Calculations on a (100) slab of Mo₅Nb₂Ta (I4/mmm) (t_film = 6.7 Å) with DFT (r2SCAN) yield an electronic DOS in a window of about ±0.2 eV centered on the Fermi energy of 1.053 states/eV per atom.

With SCAN+rVV10, we obtain for a (112̄0) slab of InSSeZr (R3m) (t_film = 5.4 Å) an electronic DOS in a window of about ±0.2 eV centered on the Fermi energy of 0.307 states/eV per atom.

With r2SCAN+rVV10, we obtain for AlB2-type chromium diboride an electronic DOS in a window of about ±0.2 eV centered on the Fermi energy of 0.428 states/eV per atom, a mean magnitude of the group velocity on the Fermi surface of 3.517 10⁵ m/s, a spin polarization around the Fermi energy of 61.92 % and a maximum local spin moment of 2.014 μ_B. In the lab, it shows an ordered moment of 0.5 μB (hexagonal C32 (AlB2-type), single crystal, for Cr, neutron scattering).

With r2SCAN+SOC, we obtain for a (010) slab of MoPdPt (Imm2) (t_film = 9.8 Å) an electronic DOS in a window of about ±0.2 eV centered on the Fermi energy of 0.882 states/eV per atom.

With OFR2, we obtain for the (010) surface of TaNbW6 (Imm2) (11.2 Å film) an electronic DOS in a window of about ±0.2 eV centered on the Fermi energy of 0.599 states/eV per atom.

Calculations on a (001) slab of RhTi₂ (I4/mmm) (t_film = 19.4 Å) with WC yield an electronic DOS in a window of about ±0.2 eV centered on the Fermi energy of 1.067 states/eV per atom.

Calculations on a (001) slab of AlAuCaMg (C2/m) (t_film = 22.7 Å) with DFT-PBEsol (remark: doubtful) yield an electronic DOS in a window of about ±0.2 eV centered on the Fermi energy of 0.509 states/eV per atom.

With DFT (r2SCAN), we obtain for a (112̄0) slab of LaNiSb (P6₃/mmc) (t_film = 10.9 Å) an electronic DOS in a window of about ±0.2 eV centered on the Fermi energy of 0.206 states/eV per atom.

Calculations on a (110) slab of yttrium hexaboride (Pm3̄m) (t_film = 14.4 Å) with DFT-PBEsol yield an electronic DOS in a window of about ±0.2 eV centered on the Fermi energy of 0.205 states/eV per atom.

Calculations on a thin (110)-oriented layer of dimanganese arsenide (~8 Å thick) with optPBE-vdW (remark: doubtful) yield an electronic DOS in a window of about ±0.2 eV centered on the Fermi energy of 0.701 states/eV per atom, a spin polarization around the Fermi energy of 41.43 % and a maximum local spin moment of 2.822 μ_B.

With DFT-PBEsol, we obtain for Ag₄ScTi (P4/mmm) an electronic DOS in a window of about ±0.2 eV centered on the Fermi energy of 0.457 states/eV per atom, a spin polarization around the Fermi energy of 13.96 %, a VRH shear modulus G of 34.95 GPa, a Hill Young's modulus EH of 95.45 GPa, a second-order elastic constant C11 of 134.5 GPa and a second-order elastic constant C12 of 128.7 GPa.

Calculations on a thin (101)-oriented layer of AlPd₄Sc₅ (parent-cubic {510} orientation, thickness of about 10 Å, with replacement of the outermost palladium by nickel) with DFT-PBEsol yield an electronic DOS in a window of about ±0.2 eV centered on the Fermi energy of 0.861 states/eV per atom.

With DFT (LDA), we obtain for ordered Sr₀.₅Ca₀.₅Ga (Amm2) an electronic DOS in a window of about ±0.2 eV centered on the Fermi energy of 0.535 states/eV per atom and a mean magnitude of the group velocity on the Fermi surface of 4.807 10⁵ m/s.

Calculations on a (010) slab of GaYZr₂ (Cmcm) (t_film = 10.3 Å) with DFT-PBEsol yield an electronic DOS in a window of about ±0.2 eV centered on the Fermi energy of 1.108 states/eV per atom.

Calculations on Co₂Fe₃Ni (P3m1) with HISS (remark: not the ground state; doubtful: the cells may be in different spin or electronic states, so their differences needn't come from the stated change) yield an electronic DOS in a window of about ±0.2 eV centered on the Fermi energy of 0.302 states/eV per atom and a spin polarization around the Fermi energy of -38.30 %.

Calculations on Al₄Cu₂Fe (I4/mmm) with r2SCAN+rVV10 yield an electronic DOS in a window of about ±0.2 eV centered on the Fermi energy of 0.455 states/eV per atom.

With OFR2, we obtain for a thin (110)-oriented layer of NRhZr₃ (roughly 9 angstroms thick, using the ordered phase's crystallographic axes) an electronic DOS in a window of about ±0.2 eV centered on the Fermi energy of 0.835 states/eV per atom.

With DFT (r2SCAN), we obtain for YScNi2Zn (Imm2) an electronic DOS in a window of about ±0.2 eV centered on the Fermi energy of 0.614 states/eV per atom.

Calculations on a (001) slab of CuLaZr (Cmcm) (t_film = 9.9 Å) with DFT-PBEsol yield an electronic DOS in a window of about ±0.2 eV centered on the Fermi energy of 1.217 states/eV per atom.

Calculations on a (100) slab of Ge₂MnPdSr (I4̄m2) (t_film = 8.5 Å) with DFT (r2SCAN) yield an electronic DOS in a window of about ±0.2 eV centered on the Fermi energy of 0.391 states/eV per atom, a spin polarization around the Fermi energy of 31.29 % and a maximum local spin moment of 3.808 μ_B.

Calculations on a (11-20) film of BaPdAgZn (about 9 Å thick, with Cu for the outermost Ag) with mBEEF yield an electronic DOS in a window of about ±0.2 eV centered on the Fermi energy of 0.356 states/eV per atom.

With DFT (r2SCAN), we obtain for a (010) slab of Co₅Fe (Cmmm) (t_film = 10.5 Å) an electronic DOS in a window of about ±0.2 eV centered on the Fermi energy of 0.597 states/eV per atom, a spin polarization around the Fermi energy of -69.21 % and a maximum local spin moment of 2.942 μ_B.

Calculations on a (100) slab of AsBaPt₂Sb (P2₁/m) (t_film = 9.4 Å) with DFT-PBEsol yield an electronic DOS in a window of about ±0.2 eV centered on the Fermi energy of 0.451 states/eV per atom.

Calculations on Mo₂TaW (Imm2) with r2SCAN+SOC yield an electronic DOS in a window of about ±0.2 eV centered on the Fermi energy of 0.409 states/eV per atom and a mean magnitude of the group velocity on the Fermi surface of 7.368 10⁵ m/s.

With DFT (r2SCAN), we obtain for a (100) slab of AgPd₄Sn (C2/m) (t_film = 8.4 Å) an electronic DOS in a window of about ±0.2 eV centered on the Fermi energy of 0.413 states/eV per atom.

With r2SCAN+rVV10, we obtain for silicon monotelluride (R3̄m) an electronic DOS in a window of about ±0.2 eV centered on the Fermi energy of 0.100 states/eV per atom.

Calculations on a (112̄0) slab of BiPTi₂ (P6₃/mmc) (t_film = 9.1 Å) with EV93 yield an electronic DOS in a window of about ±0.2 eV centered on the Fermi energy of 0.610 states/eV per atom.

Calculations on In₃Te (R3̄m) with r2SCAN+SOC yield an electronic DOS in a window of about ±0.2 eV centered on the Fermi energy of 0.384 states/eV per atom and a mean magnitude of the group velocity on the Fermi surface of 9.470 10⁵ m/s.

Calculations on the (100) surface of NiS2 (Pnnm) (9.0 Å film) with r2SCAN+rVV10 yield an electronic DOS in a window of about ±0.2 eV centered on the Fermi energy of 0.749 states/eV per atom.

Calculations on Ag₂Cu₄Ni (R3m) with r2SCAN+rVV10 yield an electronic DOS in a window of about ±0.2 eV centered on the Fermi energy of 0.438 states/eV per atom.

With DFT (r2SCAN), we obtain for a (100) slab of CrPd₈ (I4/mmm) (t_film = 4.1 Å) (remark: not the ground state) an electronic DOS in a window of about ±0.2 eV centered on the Fermi energy of 1.436 states/eV per atom, a spin polarization around the Fermi energy of 22.64 % and a maximum local spin moment of 3.369 μ_B.

With hybrid DFT (HSE06), we obtain for a (001) slab of CoNiSi (Pnma) (t_film = 14.0 Å) an electronic DOS in a window of about ±0.2 eV centered on the Fermi energy of 0.391 states/eV per atom.